Simulation summary

BiMg2VO6 (Cmcm), (130) surface; DFT (r2SCAN) (remark: may be polar); surface energy: 1.52 J/m²
KTi2O2N (P63/mmc); DFT (r2SCAN); crystal density: 4.44 g cm⁻³; ΔE vs. competing phases: 40 meV per atom; cohesive energy of the solid: 5.85 eV/atom; N(EF): 0.28 per eV per atom
Na3BO3 (P63/m); derived from HSE06, and from the study of self-trapping (r2SCAN, with the carrier's self-interaction removed), with any spin-orbit correction; calculated bandgap with any SOC correction, minus the depth of the hole polaron level: 2.28 eV
chalcopyrite MgSiAs2 (I-42d); r2SCAN, quasi-harmonic to first order; mean linear thermal expansion coefficient at room temperature from r2SCAN: 5.0 10⁻⁶/K; r2SCAN average linear TEC in the range 300–1000 K: 5.8 10⁻⁶/K; r2SCAN-calculated mean Grüneisen constant at room temperature: 0.61; αV BT (300 K, r²SCAN): 0.95 MPa/K; r2SCAN a-axis CTE at room temperature: 8.9 10⁻⁶/K; linear thermal expansion coefficient along the b axis at room temperature (r2SCAN): 8.9 10⁻⁶/K
Li2Ba2Mg2Al2GeSiN8 (C2); DFT (r2SCAN); formation enthalpy: -1.07 eV/atom
SrIn2Ta2O7 (I4/mmm); r2SCAN+rVV10; crystal density: 6.52 g cm⁻³; cohesive energy of the solid: 6.27 eV/atom; N(EF): 0.059 per eV per atom
Pt2SbTe3 (P-3m1); DFT (r2SCAN); bulk modulus B0: 55 GPa
Mo3HSF23 (P42mc); optB86b-vdW; formation enthalpy: -2.31 eV/atom
Zr6Sn16TaMoO48 (P-31m); DFT (r2SCAN); crystal density: 6.64 g cm⁻³; ΔE vs. competing phases: 117 meV per atom; cohesive energy of the solid: 5.57 eV/atom
CaNi7Pt56 (Fm-3m); DFT (r2SCAN); net spin moment: 0.31 μ_B/atom
GeS (P21/m); r2SCAN+rVV10; formation enthalpy: -0.26 eV/atom; vs experimental value: GeS (Pnma): formation enthalpy = -69 kJ/mol, or -0.358 eV/atom (298 K)
TiMoAl2Si2 (Amm2); DFT (r2SCAN); crystal density: 4.82 g cm⁻³; ΔE vs. competing phases: 68 meV per atom; cohesive energy of the solid: 4.92 eV/atom; N(EF): 0.24 per eV per atom
CaY2O2 (I4/mmm); r2SCAN+rVV10; V/N: 26.1 Å³/atom
TiMnCoNiSb2 (R3m); DFT (r2SCAN) (remark: the magnetic order is undecided); net spin moment: 0.67 μ_B/atom
TlZnB5O10 (Ibam); DFT (r2SCAN); formation enthalpy: -2.18 eV/atom
LiHoGe2Te4 (Pbam); r2SCAN+rVV10; crystal density: 6.13 g cm⁻³; ΔE vs. competing phases: 25 meV per atom
Ni9Zn2Ga4Al3 (P31m), slab: large; DFT (r2SCAN); hydrogen adsorption energy calculated with the r²SCAN functional: -0.52 eV; r2SCAN-calculated adsorption energy E_ads for CH3: 0.65 eV; r2SCAN adsorption energy of H relative to that of CH3: -1.17 eV
Cu2HgSiSeS3 (Cm); DFT (r2SCAN); bulk modulus B0: 76 GPa
cristobalite-type GeO2 (P41212); hybrid DFT (HSE06); calculated Eg^dir: 5.50 eV; calculated band gap with SOC: 5.50 eV; crystal density: 3.71 g cm⁻³; ΔE vs. competing phases: 15 meV per atom; vs experimental value: GeO2 (rutile, P42/mnm): band gap = 4.68 eV (10 K, optical absorption), band gap = 4.68 eV; GeO2 (tetragonal, P42/mnm): density = 6.24 g/cm³
Co2Zn (P43212), (001) surface; DFT (r2SCAN); oxygen adsorption energy calculated with the r²SCAN functional: -0.30 eV
TaAs2 (C2/m), H_i; DFT (r2SCAN); E_bind (single H interstitial): -0.92 eV; ΔV_rel(H_i): 3.5 Å³; change in the cell's net magnetic moment due to a single hydrogen interstitial: 0.00 μ_B
Co2AlSb (I4/mmm); DFT (r2SCAN); V/N: 16.8 Å³/atom
Mg15ZnS16 (I-43m); DFT (r2SCAN); optical dielectric constant calculated with r2SCAN: 3.85
YAlBr6 (C2/c); r2SCAN+U, at the ground state's structure; estimated depth of the Ce³⁺ 5d level below the conduction band edge: 1.00 eV
Ca2CuAlAs2Se (P2/m); DFT (r2SCAN); bulk modulus B0: 65 GPa
ordered Hg0.25Zn0.75O (Pmn21), H_i; a hydrogen-like model (on r2SCAN's band mass) (remark: a hydrogen-like estimate); position of the defect's donor level below E_CBM: 0.01 eV; trap depth of the deepest defect level, relative to the nearest band edge: 0.01 eV
LiSbO3 (Pnna), (011) surface, against: InP; HSE06, as a correction to r2SCAN+rVV10 (remark: from the mean of two faces 1.9 eV apart; about 0.9 eV more on a face of like energy); HSE06 depth of the valence band maximum below the vacuum level: 7.92 eV; depth of the HSE06 conduction band minimum below the vacuum level: 3.61 eV
Si2C2O (R-3m); DFT (r2SCAN); net spin moment: 0.00 μ_B/atom
CoGaS3 (P321); r2SCAN+rVV10; formation enthalpy: -0.58 eV/atom
jervisite (NaScSi2O6); DFT (r2SCAN); net spin moment: 0.00 μ_B/atom
Nb6ZnC3Sb2 (Cmcm); DFT (r2SCAN); formation enthalpy: -0.50 eV/atom
La7Sc8ThO24 (P1); DFT (r2SCAN); crystal density: 5.91 g cm⁻³; ΔE vs. competing phases: 83 meV per atom; cohesive energy of the solid: 7.09 eV/atom